Computed values

Ti3VRu2 (space group P4/mmm) | r2SCAN meta-GGA | Drude plasma frequency: 3.28 eV | √⟨v_F²⟩: 3.21 ×10⁵ m/s | product of electrical resistivity ρ and carrier mean free path λ: 19.8 ×10⁻¹⁶ Ω m² | minimum unscreened plasma frequency: 3.01 eV | maximum plasma energy ħω_p: 3.41 eV | ρλ along the most favorable axis: 18.2 ×10⁻¹⁶ Ω m²
C5H4O3 (space group P212121) | r2SCAN+rVV10 | cell volume per atom: 10 Å3/atom [experiment: volume = 10.24 Å³/atom (100 K, diffraction)]
Fe4BiSb12 (space group Im-3) | r2SCAN meta-GGA | per-atom electron population of the occupied Sb(5s) states: 1.7 | E_F-referenced center of mass of the occupied Sb 5s partial DOS: -9.26 eV | per-atom electron population of the occupied Sb(5p) states: 3.3 | E_F-referenced center of mass of the occupied Sb 5p partial DOS: -3.07 eV
La2Pd4ZnSi3 (space group P-4m2) | r2SCAN meta-GGA | average Bader charge of La: 1.60 e | average Bader charge of Pd: -0.94 e | average Bader charge of Zn: 0.25 e | average Bader charge of Si: 0.10 e